First-principles data

[PBE+D3(BJ)] NbW2MoSe8 (Pmm2), +1.5% uniaxial strain along [001]: longest distance from Se to its first shell of neighbours = 2.594 Å, mean transverse strain = -0.282 %
[PBE] wurtzite boron monophosphide, +1% biaxial strain in the (0001) plane, other dimensions held (remark: without LO-TO splitting): top optical phonon = 780 cm-1; vs observed: unstrained BP (zinc blende, F-43m): highest zone-centre phonon 794 cm⁻¹ (300 K, Raman scattering)
[PBEsol] CoNiSi (F-43m): net moment = 0.43 μB/atom
[PBE] LiLaPbP2 (Pmmm): lattice constant a = 4.080 Å, lattice constant b = 4.176 Å, lattice constant c = 6.509 Å, density = 6.214 g/cm³, mean distance to the nearest neighbour = 2.703 Å, shortest distance from La to its first shell of neighbours = 3.133 Å
[GW (G0W0@PBE)] ordered Mg0.5Zn0.5O (P3m1): calculated smallest direct gap = 3.464 eV; vs observed: Mg0.5Zn0.5O (alloy, P63mc): band gap 4.5 eV (film)
[PBE] 2H-LiNbS2: lowest optical phonon at the zone centre (negative if imaginary) = 56.59 cm⁻¹
[PBEsol] YGaAl2N4 (Cm): density = 4.486 g/cm³, mean distance to the nearest neighbour = 1.939 Å, lattice constant a = 12.03 Å, lattice constant b = 3.285 Å, lattice constant c = 5.681 Å, β of the conventional cell = 117.6 °
[vdW-DF-cx] rutile iridium(IV) oxide: volume = 10.6 Å³/atom; vs observed: volume 10.68 Å³/atom (diffraction)
[optB88-vdW] tetragonal tungsten silicide (I4/mmm), -2.25% uniaxial strain along [100], other dimensions held: density of states within about 0.2 eV of the Fermi level = 0.102 states/eV per atom, energy relative to the unstrained cell = 9.143 meV/atom, uniaxial stress, positive in tension = -9.707 GPa
[PBE] Pb4Zr2Sb2O13 (Imm2), at 3 GPa: mean electron mass = 0.36 m_e
[PBE] MoReTe4 (P-6m2): density of states within about 0.2 eV of the Fermi level = 0.543 states/eV per atom, spin polarisation near the Fermi level = 33.23 %, largest spin moment on one atom = 0.595 μB
[PET-MAD-S 1.6 (machine-learned potential)] cesium lithium lanthanum chloride (Cs2LiLaCl6) (P4/mmm): elastic constant C44 = 9.84 GPa
[PBEsol] Ge2Si (P3m1): hole mass (harmonic mean over directions) = 0.087 m_e
[TPSS] PbTi2SnO6 (P4/mmm), at 1.5 GPa (remark: doubtful): mean electron mass = 0.66 m_e
[EAM (force field)] Fe2PtPd (P4/mmm) (remark: without LO-TO splitting): top optical phonon = 240 cm-1
[SevenNet-l3i5 (machine-learned potential)] RbAlSiO4 (P6_3): elastic constant C44 = 33.95 GPa, Poisson's ratio (Hill average) = 0.237, longitudinal speed of sound in a polycrystal = 6.072 km/s, transverse speed of sound in a polycrystal = 3.566 km/s, elastic Debye temperature = 470.3 K